DFT results

## alpha-germanium nitride
DD-PBE0 results
computed band gap: 4.2 eV

## Al2AsSb (space group C222)
r2SCAN results
formation energy: -0.4 eV per atom

## TiVTaS6 (space group P3m1)
r2SCAN+D3(BJ) results
remark: without LO-TO splitting
highest zone-center phonon frequency: 415 cm⁻¹

## Re2MoS4Se2 (space group P-6m2)
LDA (VWN) results
density of states within about 0.2 eV of the Fermi level: 0.644 states/eV per atom
largest spin moment on one atom: 0.000 μB

## Zr2VC2N (space group P-3m1)
r2SCAN results
volume: 11 Å³ per atom

## CO (space group Pnma)
r2SCAN+rVV10 results
volume: 19 Å³ per atom

## coloradoite (mercury telluride), at 8 GPa
BLYP results
volume: 33 Å³ per atom
expt.: HgTe (F-43m) at ambient pressure: volume 33.85 Å³/atom (diffraction)

## HgSiF6 (space group R-3)
AM05 results
hole mass (harmonic mean over directions): 2.422 m_e

## Ba2MgP2 (space group Cmc21)
PBEsol results
volume: 29 Å³ per atom

## Ba2AgCu (space group R3m)
PBEsol results
remark: without LO-TO splitting
highest zone-center phonon frequency: 152 cm⁻¹

## NbMoS3Se (space group P3m1), under uniaxial strain of -0.75% in the [11-20] direction
rVV10 results
computed band gap: 0.0 eV

## Mg2CuAlSe4 (space group I-42m)
PBEsol results
hole mass (harmonic mean over directions): 0.597 m_e
shear modulus (Hill average): 19.60 GPa
Young's modulus (Hill average): 52.85 GPa
elastic constant C11: 72.90 GPa
elastic constant C12: 50.15 GPa

## Ga2SbBi (space group I-42d)
r2SCAN results
lattice constant a: 6.242 Å
lattice constant c: 12.47 Å
density: 6.426 g/cm³
mean distance to the nearest neighbour: 2.684 Å
mean distance from Sb to its 4 nearest neighbours: 2.665 Å

## Co2PbGe2 (space group P-3m1)
SevenNet-l3i5 (machine-learned potential) results
formation energy: 0.1 eV per atom

## ZrAg2In4 (space group P4/mmm)
HSE06 results
computed band gap: 0.0 eV

## bismuth bromide (space group C2/m)
r2SCAN+rVV10 results
volume: 35 Å³ per atom
expt.: volume 36.37 Å³/atom (diffraction)